- Sn$_4$SSe$_5$Te$_2$ (P3m1, #156), Bi incorporated on the Te sublattice (Bi$_{Te}$) (site 1 of 2), 25% Bi doping: PBE+D3(BJ) a 3.852 Å, average distance from the dopant site to its 3 nearest neighbors 2.996 Å, relative variation of the volume per atom -0.181 %
- ordered Hf$_{0.5}$Zr$_{0.5}$O$_2$ (Pmmn, #59), (010) surface plane, d$_{slab}$ = 5.4 Å: PBEsol surface energy γ 1.83 J/m2
- TaNbO5 (Pmn21): HSE06 calculated VBM–CBM gap 3.57 eV
- AlGa$_2$As$_3$ (Imm2, #44), (010) surface plane, d$_{slab}$ = 12.1 Å: PBEsol surface energy γ 0.67 J/m2
- MnC2O6 (P2_1/c), two-dimensional crystal, 2-layer stack: PBE+D3(BJ) energy of cleavage 0.10 J/m2
- HfZrSi2O8 (I-4m2), Sb substituting for Si (site 2 of 2), 25% Sb: PBEsol calculated HOMO-LUMO gap 0.000 eV
- platinum(IV) oxide (P6$_3$mc, #186): LDA (remark: doubtful: it includes the strain energy of another functional's geometry) enthalpy of formation -0.75 eV/atom [experimental value: PtO2 (phase not stated): formation enthalpy -0.464 eV/atom (298 K)]
- β-cuprous chloride, (11-20) surface plane, d$_{slab}$ = 7.6 Å: HSE06+D3(BJ) calculated smallest direct gap 3.119 eV [experimental value: bulk CuCl (F-43m): band gap 3.4 eV (direct)]
- ordered Hf$_{0.2}$Zr$_{0.8}$N (I4/m, #87), (001) surface plane, d$_{slab}$ = 9.1 Å: PBEsol average distance from each atom to its closest neighbor 2.198 Å, height difference between the highest and lowest nuclei in the film 6.910 Å, min. internuclear distance 2.122 Å
- Al3V2As3 (R32): r²SCAN average DOS within approximately ±0.4 eV of the Fermi level 0.482 states/eV per atom, degree of spin polarisation around E$_F$ 19.22 %, maximum local spin moment 1.868 μB
- TaN (P-62m), (10-10) surface, 7.5 Å film: PBE work function 3.98 eV [experimental value: TaN (phase not stated): work function 4.3 eV (film, approximate, gate metal)]
- Na3PS2Se2 (P21): vdW-DF2 calculated VBM–CBM gap 1.37 eV
- thortveitite (scandium disilicate) (C2/m, #12): MACE-MPA-0 (machine-learned potential) volume per atom 11.9 Å^3/atom [experimental value: volume 11.47 Å³/atom (diffraction)]
- Ga$_6$As$_5$Bi (Cm, #8), Si incorporated on the Ga sublattice (Si$_{Ga}$) (site 2 of 6), 1-in-18 replacement: vdW-DF calculated HOMO-LUMO gap 0.000 eV
- SnSi$_3$H, atomically thin sheet: PBEsol IP 4.64 eV
- Zn$_2$MgS$_3$ (R3m, #160), (11-20) surface plane, d$_{slab}$ = 5.8 Å: PBEsol E$_{vac}$ − E$_{CBM}$ 3.29 eV
- Au$_3$Ga$_2$Ba (P-3m1, #164): r²SCAN+D3(BJ) average DOS within approximately ±0.4 eV of the Fermi level 0.380 states/eV per atom
- TaMoS4, sheet: optB88-vdW work function 6.14 eV
- orthorhombic platinum silicide, (010) surface plane, d$_{slab}$ = 5.5 Å: PBE calculated VBM–CBM gap 0.00 eV [experimental value: bulk PtSi (B31, Pnma): band gap 0 eV (a metal, no gap)]
- Zn$_3$STe$_2$ (P3m1, #156): PBE (remark: doubtful: it includes the strain energy of another functional's geometry) enthalpy of formation -0.42 eV/atom
- w-boron nitride (P6$_3$mc, #186), (10-10) surface plane, d$_{slab}$ = 11.0 Å: r²SCAN E$_{vac}$ − E$_{CBM}$ 2.26 eV [experimental value: BN (cubic, F-43m): electron affinity -0.3 eV]
- alpha-vanadium(V) oxide (Pmmn, #59), Sn incorporated on the vanadium sublattice (Sn$_{V}$), 12.5% Sn doping: HSE06 calculated HOMO-LUMO gap 2.890 eV, total spin magnetic moment of the cell 1 μB, maximum local spin moment 0.761 μB
- ordered CuCl$_{0.5}$Br$_{0.5}$ (Pmc2$_1$, #26), (010) surface plane, d$_{slab}$ = 13.2 Å: PBEsol IP 5.21 eV
- hexagonal tantalum disilicide, (0001) surface plane, d$_{slab}$ = 8.8 Å: SevenNet-0 (machine-learned potential) surface energy γ 1.54 J/m2